{"compound": "CuGa7", "space_group": "#225", "method": "PET-OMat-S (machine-learned potential)", "remark": "without LO-TO splitting", "maximum zone-center phonon frequency (no LO-TO splitting) [cm⁻¹]": 160}
{"compound": "TiAgZn2", "space_group": "Fm-3m", "system": "on the lattice of ZrAgZn2", "method": "DFT (LDA)", "remark": "without LO-TO splitting", "maximum zone-center phonon frequency (no LO-TO splitting) [cm⁻¹]": 220}
{"compound": "Sc9Hf2Zr", "space_group": "Immm", "system": "-1.5% uniaxial strain along [010]", "method": "DFT (r2SCAN)", "remark": "without LO-TO splitting", "maximum zone-center phonon frequency (no LO-TO splitting) [cm⁻¹]": 211}
{"compound": "LaAuAs", "space_group": "#109", "method": "DFT (r2SCAN)", "remark": "without LO-TO splitting", "maximum zone-center phonon frequency (no LO-TO splitting) [cm⁻¹]": 207}
{"compound": "AlNbO4 (aluminium niobate)", "space_group": "#13", "method": "DFT-PBEsol", "remark": "without LO-TO splitting", "maximum zone-center phonon frequency (no LO-TO splitting) [cm⁻¹]": 828}
{"compound": "wurtzite boron phosphide", "space_group": "#186", "system": "-3.6% [0001] uniaxial strain", "expt.": "unstrained BP (zinc blende, F-43m): highest zone-centre phonon = 794 cm⁻¹ (300 K, Raman scattering)", "method": "r²SCAN+D3(BJ)", "remark": "without LO-TO splitting", "maximum zone-center phonon frequency (no LO-TO splitting) [cm⁻¹]": 872}
{"compound": "Ca2Rh2Hg", "space_group": "#71", "system": "using the Ca2Rh2Zn cell parameters", "method": "hybrid DFT (HSE06)", "remark": "without LO-TO splitting", "maximum zone-center phonon frequency (no LO-TO splitting) [cm⁻¹]": 235}
{"compound": "BaSrSn2Se4", "space_group": "#10", "method": "DFT (r2SCAN)", "remark": "without LO-TO splitting", "maximum zone-center phonon frequency (no LO-TO splitting) [cm⁻¹]": 148}
{"compound": "Nb2S5", "space_group": "#12", "method": "DFT-PBEsol", "remark": "without LO-TO splitting", "maximum zone-center phonon frequency (no LO-TO splitting) [cm⁻¹]": 509}
{"compound": "HfPbGe2O8", "space_group": "#12", "method": "PET-OMAD-S (machine-learned potential)", "remark": "without LO-TO splitting", "maximum zone-center phonon frequency (no LO-TO splitting) [cm⁻¹]": 766}
{"compound": "CoMn3B2", "space_group": "Fmm2", "system": "on the lattice of PdMn3B2", "method": "DFT-PBEsol", "remark": "without LO-TO splitting", "maximum zone-center phonon frequency (no LO-TO splitting) [cm⁻¹]": 499}
{"compound": "CaZrN2", "space_group": "#166", "system": "pressure: 4 GPa", "method": "SevenNet-0 (machine-learned potential)", "remark": "without LO-TO splitting", "maximum zone-center phonon frequency (no LO-TO splitting) [cm⁻¹]": 579}